3C-carborundum was studied in r2SCAN, where its E − E(R3m) equals -0.65 meV atom⁻¹.
Within PET-OMat-S (machine-learned potential), Hf3O8Si in Immm, orthorhombic (under biaxial strain of -0.75% in the (100) plane) is found to have an atomic volume of 11 Å³ per atom.
Within PBE, BrClTi in P4/nmm, tetragonal is found to have a lattice parameter a of 4.581 Å, a c-axis length of 6.456 Å, a density of 4.002 g cm⁻³ and a mean nearest-neighbour (NN) spacing of 2.790 Å.
MoReS8Ta2 in Cm, monoclinic was studied in r2SCAN+D3(BJ) (remark: doubtful), where its N(E) within ~0.4 eV of EF equals 0.233 states/eV per atom.
H2MnO2 in P-3m1, trigonal (using the MgH2O2 cell parameters) was studied in rev-vdW-DF2, where its c44 equals 30.14 GPa, its largest local spin magnetic moment μ_spin equals 4.475 Bohr magnetons and its Poisson's ratio (Voigt–Reuss–Hill average) equals 0.316. Experimentally, unstrained H2MnO2 (trigonal, P-3m1) has an ordered moment of 4.9 μB (for Mn, 4.2 K).
A freestanding sheet of ordered Zn0.5Hg0.5Br2 (biaxially strained in plane by +1.2%) was studied in PBE, where its VBM depth below vacuum equals 7.0 eV.
Within LDA, a freestanding sheet of ordered W0.25Mo0.75O3 (biaxially strained in plane by +2%) (remark: doubtful) is found to have a VBM depth below vacuum of 9.0 eV.
trigonal Te in P3121 (-0.8% biaxial strain in the (0001) plane) was studied in r2SCAN+D3(BJ), where its atomic volume equals 34 Å³ per atom. When unstrained Te (P3121) is measured, the volume is 33.99 Å³/atom (diffraction).
Within PBE, Al5As6Ga in Cm, monoclinic is found to have a lattice parameter a of 15.05 Å, a unit-cell parameter b of 4.054 Å, a c-axis length of 9.670 Å, a density of 3.827 g cm⁻³, a mean nearest-neighbour (NN) spacing of 2.481 Å and a conventional unit cell angle β of 105.8 °.
Within r2SCAN, Ba2O6PbZr in I4/m, tetragonal (remark: doubtful: it includes the strain energy of another functional's geometry) is found to have a ΔEf of -2.8 eV atom⁻¹.
Within PBEsol, Mn3PtO in P-4m2 is found to have a magnetic moment per atom of 0.0 Bohr magnetons per atom.
titanium(IV) oxide(B) in C2/m, monoclinic was studied in PET-OMat-S (machine-learned potential), where its atomic volume equals 12 Å³ per atom. In experiments on TiO2 (P42/mnm), the volume is 10.39 Å³/atom (300 K, diffraction).
Within MACE-MPA-0 (machine-learned potential), TiNiSi-type MnNiSi is found to have a ΔEf of -0.5 eV atom⁻¹.
zirconium silicon telluride in P4/nmm, tetragonal (uniaxial strain ∥ [110]: -3%) was studied in PBE+D3(BJ), where its minimum optical phonon frequency ω_min at the Γ point (imaginary modes negative) equals 84.84 cm-1.
O9Pb3Ti2Zr in Pmm2, orthorhombic (under biaxial strain of +1.5% in the (100) plane) was studied in LDA, where its E_strain equals 3.260 meV atom⁻¹ and its average in-plane normal stress (+ tensile, − compressive) equals 2.893 GPa.
Within r2SCAN, Hf2O8SnZr in P1, triclinic (remark: doubtful) is found to have a direction-averaged hole mass mh (harmonic mean) of 2.642 m_e.
Within PBEsol, InAlAsSb in Pmm2 is found to have an atomic volume of 28 Å³ per atom.
Within PBEsol, mercury(II) sulfide in P63mc, hexagonal (initial space group P63mc, form 2) is found to have an atomic volume of 26 Å³ per atom. In experiments on HgS (F-43m), the volume is 25.05 Å³/atom (diffraction).
Within vdW-DF-cx, BrNZn2 in P3m1, trigonal (using the Zn2NI cell parameters) (remark: without LO-TO splitting) is found to have a top zone-centre optical mode of 584 cm-1.
A freestanding sheet of Se8Ta3V was studied in PBE, where its computed E_gap equals 0.0 eV.
Within MS2, gamma′-Co3Ta is found to have an atomic volume of 12 Å³ per atom. Measurements on Co3Ta (Pm-3m) find a volume of 12.36 Å³/atom (diffraction).
ordered Ge0.25Si0.75 in P3m1, trigonal was studied in HSE06, where its computed direct gap Eg,dir equals 1.292 eV.
Ge2S5SbSc in P3m1, trigonal was studied in LDA, where its electron effective mass equals 0.75 m_e.
ordered In0.25Ga0.75Se in P3m1, trigonal (under biaxial strain of -2% in the (0001) plane) was studied in PBE+D3(BJ), where its electron effective mass equals 0.11 m_e.
potassium lutetium sulfide in R-3m, rhombohedral (at 2 GPa) was studied in r2SCAN, where its computed direct gap Eg,dir equals 3.489 eV.
MgCu6Zn in P4/mmm (-1.6% biaxial strain in the (110) plane) was studied in PBEsol, where its atomic volume equals 12 Å³ per atom.
A sheet of Hf3S5Se (-0.75% biaxial strain in its plane) was studied in HSE06, where its computed E_gap equals 1.7 eV.
Within r2SCAN, CuZnSe2 in R3m (-2% biaxial strain in the (0001) plane) is found to have a computed E_gap of 0.0 eV.
Al7CuRu8 in I4/mmm, tetragonal (under biaxial strain of +1.5% in the (001) plane) was studied in r2SCAN, where its lattice parameter a equals 8.552 Å, its c-axis length equals 5.863 Å, its density equals 8.218 g cm⁻³, its mean nearest-neighbour (NN) spacing equals 2.581 Å, its shortest center-to-vertex distance in the Al coordination polyhedron equals 2.590 Å and its longest Al bond length in the first coordination shell equals 2.612 Å.
Within HSE06, marcasite-type osmium diphosphide in Pnnm, orthorhombic (uniaxial strain ∥ [100]: +2%) is found to have a computed E_gap of 1.5 eV. In the lab, unstrained OsP2 (Pnnm) shows a band gap of 1.13 eV (powder, 298 K, diffuse reflectance).
aluminum(III) oxide in P3121, trigonal was studied in PBEsol, where its atomic volume equals 12 Å³ per atom. Measurements on Al2O3 (R-3c) find a volume of 8.49 Å³/atom (diffraction).
AgAuMg6 in P4/mmm, tetragonal (ordered, space group P4/mmm, 33% unlike pairs) was studied in r2SCAN+D4, where its N(E) within ~0.4 eV of EF equals 0.315 states/eV per atom.